Task: estimate the revM11 result for Al2CO [P-4m2, No. 115] (+4.5% equibiaxial strain in (001), other strain components zero).
Answer: computed E_g (direct) 7.827 eV

Task: estimate the GW (G₀W₀@HSE06) result for NaAlH2 [Cmcm, No. 63].
Answer: computed E_g (direct) 2.036 eV

Task: estimate the HSE06 result for NaK3TiS4 [P-43m, No. 215].
Answer: computed E_g (direct) 2.500 eV

Q: What does r2SCAN give for LuO2 [C2/m, No. 12]?
A: The computed E_g (direct) is 4.315 eV.

Task: estimate the evGW0@r²SCAN result for monoclinic ZrO2 [P21/c, No. 14] ([010] axis strained uniaxially by -1.2%).
Answer: computed E_g (direct) 5.564 eV
Experiment gives unstrained ZrO2 (monoclinic, P21/c) a smallest direct gap of 5.3 eV (electron energy loss spectroscopy).

Q: What does r2SCAN give for InGa2Al2P5 [I-4m2]?
A: The computed E_g (direct) is 1.653 eV.

Q: What does r²SCANh give for Mg2Pb2SnS5 [R3m]?
A: The computed E_g (direct) is 1.462 eV.

Q: What does PBEsol+D3(BJ) give for MgZnS2 [R3m, No. 160]?
A: The computed E_g (direct) is 2.603 eV.

Q: What does AK13 give for Cd3InAlS6 [R3m, No. 160] (remark: doubtful: the gap is so narrow that the bands may be crossed or inverted)?
A: The computed E_g (direct) is 0.119 eV.

Q: What does HISS+SOC give for AlInGa2As3Sb [Amm2, No. 38]?
A: The computed E_g (direct) is 0.593 eV.

Q: What does r2SCAN give for InAl2N3 [P-3m1, No. 164] (under 6 GPa pressure)?
A: The computed E_g (direct) is 3.731 eV.

Q: What does GLLB-SC give for GaAlSb2 [P3m1]?
A: The computed E_g (direct) is 0.483 eV.

Task: estimate the SCAN result for In2Ga3P2As3 [Imm2, No. 44].
Answer: computed E_g (direct) 0.526 eV

Task: estimate the AM05 result for InBiTa2O8 [P-1, No. 2] ((001) plane strained biaxially by +0.8%).
Answer: computed E_g (direct) 3.156 eV

Q: What does HSE06 give for CdIn2GeSbAs3 [Cm]?
A: The computed E_g (direct) is 0.282 eV.

Q: What does DD-r²SCANH give for BaNbSbO6 [Cm]?
A: The computed E_g (direct) is 5.928 eV.

Q: What does SCAN+rVV10 give for NaAlGeO4 [I-4] (on the lattice of NaGaGeO4)?
A: The computed E_g (direct) is 4.823 eV.

Task: estimate the PBEsol result for In3Ga2Al2P7 [I-4m2] (on the lattice of In3Ga2Al2As7).
Answer: computed E_g (direct) 0.660 eV

Q: What does PBEsol give for antifluorite Mg2C?
A: The computed E_g (direct) is 1.498 eV.

Task: estimate the AM05 result for K2BaTa2O7 [I4/mmm, No. 139] (under 16 GPa pressure).
Answer: computed E_g (direct) 2.435 eV

Task: estimate the PBE0 result for Ba4CaTe5 [I4/mmm, No. 139] ((110) plane strained biaxially by +0.8%).
Answer: computed E_g (direct) 2.951 eV, energy relative to the unstrained structure 1.303 meV per atom and avg. in-plane stress (+ = tension) 0.613 GPa

Q: What does TASK give for CdCl2 [P42/mnm]?
A: The computed E_g (direct) is 4.360 eV.
Experiment gives CdCl2 (R-3m) a band gap of 6.4 eV (single crystal, near-normal-incidence reflectance).

Q: What does HSE06 give for Ca2LaTaO6 [C2/m] (+2.25% shear strain between [100] and [010])?
A: The computed E_g (direct) is 4.832 eV.

Q: What does DD-r²SCANH give for 10H-ZnS [P63mc]?
A: The computed E_g (direct) is 3.976 eV.
In experiments on ZnS (sphalerite, F-43m), the band gap is 3.6 eV.